{"compound": "monoclinic Cd2Pb4S3Se3", "space_group": "C2/m, #12", "system": "uniaxially strained by +1.5% along [010]", "method": "PBEsol", "remark": "without LO-TO splitting", "top optical phonon [cm⁻¹]": 206}
{"compound": "rhombohedral As3Ga5Sb2", "space_group": "R3m, #160", "method": "r²SCAN", "remark": "without LO-TO splitting", "top optical phonon [cm⁻¹]": 263}
{"compound": "Li2Mg2InGaO6", "space_group": "C2", "method": "HSE06", "remark": "without LO-TO splitting", "top optical phonon [cm⁻¹]": 626}
{"compound": "orthorhombic As4B4GaSb", "space_group": "Imm2, #44", "system": "in the GaB4P4Sb lattice", "method": "PET-MAD-S 1.6 (machine-learned potential)", "remark": "without LO-TO splitting", "top optical phonon [cm⁻¹]": 778}
{"compound": "tetragonal MoSi", "space_group": "P4/nmm, #129", "method": "LDA", "remark": "without LO-TO splitting", "top optical phonon [cm⁻¹]": 384}
{"compound": "monoclinic Ag2Ru4TaW", "space_group": "C2/m, #12", "method": "PBEsol", "remark": "without LO-TO splitting", "top optical phonon [cm⁻¹]": 256}
{"compound": "tetragonal iron digermanide", "space_group": "I4/mcm, #140", "system": "at 6 GPa", "method": "HSE06", "remark": "doubtful; without LO-TO splitting", "top optical phonon [cm⁻¹]": 321}
{"compound": "tetragonal Cu2NiPt", "space_group": "I4/mmm, #139", "method": "vdW-DF2", "remark": "without LO-TO splitting", "top optical phonon [cm⁻¹]": 198}
{"compound": "KAuC2", "space_group": "P42/mmc", "system": "+2.4% biaxial strain in the (001) plane, other dimensions held", "expt.": "unstrained KAuC2 (P4/mmm): highest zone-centre phonon = 1997 cm⁻¹ (powder, Raman)", "method": "PBEsol", "remark": "without LO-TO splitting", "top optical phonon [cm⁻¹]": 1922}
{"compound": "In2Ga5P6Sb", "space_group": "R3m", "system": "on the lattice of In2Ga5As6Sb", "method": "PBEsol", "remark": "without LO-TO splitting", "top optical phonon [cm⁻¹]": 328}
{"compound": "trigonal BaGeHIn", "space_group": "P3m1, #156", "method": "HSE06", "remark": "without LO-TO splitting", "top optical phonon [cm⁻¹]": 1036}
{"compound": "GeSb4Se7", "space_group": "P-3m1", "system": "+1.5% shear strain between [1-100] and [0001]", "method": "optPBE-vdW", "remark": "without LO-TO splitting", "top optical phonon [cm⁻¹]": 199}
{"compound": "argutite (germanium dioxide)", "system": "[001], [100] shear strain component = +1.8%", "expt.": "unstrained GeO2 (rutile, P42/mnm): highest zone-centre phonon = 870 cm⁻¹ (B2g Raman)", "method": "r²SCAN", "remark": "doubtful: the cell may not be fully relaxed; without LO-TO splitting", "top optical phonon [cm⁻¹]": 855}
{"compound": "MoRu3Ge2", "space_group": "P4/mmm", "method": "PET-OMAD-S (machine-learned potential)", "remark": "without LO-TO splitting", "top optical phonon [cm⁻¹]": 262}
{"compound": "tetragonal HgSb4Sn2Zn", "space_group": "I-4, #82", "method": "r²SCAN", "remark": "without LO-TO splitting", "top optical phonon [cm⁻¹]": 187}
{"compound": "orthorhombic Si5Sn", "space_group": "Imm2, #44", "method": "PBEsol", "remark": "without LO-TO splitting", "top optical phonon [cm⁻¹]": 496}
{"compound": "LiHfIrSn", "space_group": "F-43m", "method": "r²SCAN", "remark": "without LO-TO splitting", "top optical phonon [cm⁻¹]": 381}
{"compound": "delafossite ScCuO2", "space_group": "R-3m", "method": "rigid-ion Morse (force field)", "remark": "without LO-TO splitting", "top optical phonon [cm⁻¹]": 823}
{"compound": "Nb5Mo3", "space_group": "P4/mmm", "method": "r²SCAN", "remark": "without LO-TO splitting", "top optical phonon [cm⁻¹]": 250}
{"compound": "trigonal SeTeZn2", "space_group": "P3m1, #156", "system": "at 2 GPa", "method": "Stillinger-Weber (force field)", "remark": "without LO-TO splitting", "top optical phonon [cm⁻¹]": 330}
{"compound": "monoclinic GeS2Se2Si", "space_group": "C2, #5", "method": "LDA", "remark": "without LO-TO splitting", "top optical phonon [cm⁻¹]": 519}
{"compound": "tetragonal RuTa2", "space_group": "I4/mmm, #139", "method": "r²SCAN", "remark": "without LO-TO splitting", "top optical phonon [cm⁻¹]": 204}
{"compound": "monoclinic C3Ge5", "space_group": "Cm, #8", "system": "ε_biax = +2% in the (001) plane, all other strains zero", "method": "PET-OMat-S (machine-learned potential)", "remark": "without LO-TO splitting", "top optical phonon [cm⁻¹]": 871}
{"compound": "cubic H6IrK2Na", "space_group": "Fm-3m, #225", "system": "under biaxial strain of -0.8% in the (110) plane", "method": "PBEsol", "remark": "without LO-TO splitting", "top optical phonon [cm⁻¹]": 2044}